Computed values

Q: What does PET-OMAD-S (machine-learned potential) give for SnPbGe3Si3 (space group Pm, no. 6) (-2% biaxial strain in the (001) plane) (remark: without LO-TO splitting)?
A: The top optical phonon is 391 cm-1.

Q: What does DFT (r2SCAN) give for TiMo7 (space group P4/mmm, no. 123) (-1% biaxial strain in the (001) plane) (remark: without LO-TO splitting)?
A: The top optical phonon is 305 cm-1.

Q: What does MACE-MPA-0 (machine-learned potential) give for Cu2In3 (space group P-3m1) (remark: without LO-TO splitting)?
A: The top optical phonon is 158 cm-1.

Task: estimate the DFT (r2SCAN) result for 2H-YCuO2 (space group P63/mmc, no. 194) (+1% biaxial strain in the (0001) plane, other dimensions held) (remark: without LO-TO splitting).
Answer: top optical phonon 720 cm-1

Q: What does EAM (force field) give for L10 NiFe (space group P4/mmm) (-1.5% uniaxial strain along [100]) (remark: without LO-TO splitting)?
A: The top optical phonon is 504 cm-1.

Task: estimate the SevenNet-l3i5 (machine-learned potential) result for Ti3RuCN3 (space group Pmm2, no. 25) (remark: without LO-TO splitting).
Answer: top optical phonon 646 cm-1

Task: estimate the AM05 result for TlMgBiBr6 (space group P312, no. 149) (remark: without LO-TO splitting).
Answer: top optical phonon 252 cm-1

Q: What does MACE-MPA-0+D3(BJ) (machine-learned potential) give for LaAlPAs (space group R3m) (remark: without LO-TO splitting)?
A: The top optical phonon is 399 cm-1.

Q: What does hybrid DFT (HSE06) give for NiWO4 (space group P2/c) (+1.5% biaxial strain in the (010) plane, other dimensions held) (remark: not the ground state; without LO-TO splitting)?
A: The top optical phonon is 896 cm-1.
In the lab, unstrained NiWO4 (monoclinic wolframite, P2/c) shows a highest zone-centre phonon of 892 cm⁻¹ (single crystal, 300 K, polarized Raman scattering).

Task: estimate the Tersoff (force field) result for Si5C3 (space group R3m, no. 160) (+1% uniaxial strain along [0001]) (remark: without LO-TO splitting).
Answer: top optical phonon 1158 cm-1

Q: What does MACE-MPA-0 (machine-learned potential) give for CsAg2CeCl6 (space group R3) (on the lattice of CsNa2CeCl6) (remark: without LO-TO splitting)?
A: The top optical phonon is 219 cm-1.

Q: What does DFT-PBEsol give for K2TlVSe4 (space group I-42m, no. 121) (+2% uniaxial strain along [001], other dimensions held) (remark: without LO-TO splitting)?
A: The top optical phonon is 370 cm-1.

Task: estimate the DFT (r2SCAN) result for LiO2 (space group P21/c) (remark: without LO-TO splitting).
Answer: top optical phonon 1246 cm-1

Task: estimate the HISS result for CdSiGeO5 (space group C2/c, no. 15) (remark: without LO-TO splitting).
Answer: top optical phonon 967 cm-1

Task: estimate the DFT-PBEsol result for In2AlN3 (space group P-3m1) (at 3 GPa) (remark: without LO-TO splitting).
Answer: top optical phonon 617 cm-1

Task: estimate the WC result for RbCsMgBrCl3 (space group I4mm, no. 107) (+3% biaxial strain in the (001) plane) (remark: without LO-TO splitting).
Answer: top optical phonon 299 cm-1

Q: What does DFT-PBEsol give for HgTe (mercuric telluride) (space group F-43m, no. 216) (remark: without LO-TO splitting)?
A: The top optical phonon is 109 cm-1.
Measurements on HgTe (zinc blende, F-43m) find a highest zone-centre phonon of 116 cm⁻¹ (film, 1.5 K, resonant Raman scattering).

Task: estimate the DFT (r2SCAN) result for Ga2CS (space group P-4m2, no. 115) (remark: doubtful: two programs disagree under PBEsol; without LO-TO splitting).
Answer: top optical phonon 647 cm-1

Q: What does optB88-vdW give for HfZrSe2Te2 (space group P3m1) (remark: without LO-TO splitting)?
A: The top optical phonon is 235 cm-1.

Task: estimate the MACE-MPA-0 (machine-learned potential) result for MoCo2 (space group Cmcm, no. 63) (at 20 GPa) (remark: without LO-TO splitting).
Answer: top optical phonon 280 cm-1

Task: estimate the hybrid DFT (HSE06) result for Rb2TeBr4 (space group I4/mmm, no. 139) (on the lattice of Rb2SeBr4) (remark: without LO-TO splitting).
Answer: top optical phonon 163 cm-1

Task: estimate the r2SCAN+D3(BJ)-ATM result for Y3Al2InN6 (space group C2/m, no. 12) (on the lattice of Y3Sc2InN6) (remark: without LO-TO splitting).
Answer: top optical phonon 654 cm-1

Task: estimate the DFT-PBEsol result for Pb3Ge5 (space group Amm2) (+2.25% biaxial strain in the (010) plane, other dimensions held) (remark: without LO-TO splitting).
Answer: top optical phonon 221 cm-1

Task: estimate the DFT-PBEsol result for W5Ag (space group Cmmm, no. 65) (+2% biaxial strain in the (001) plane) (remark: without LO-TO splitting).
Answer: top optical phonon 202 cm-1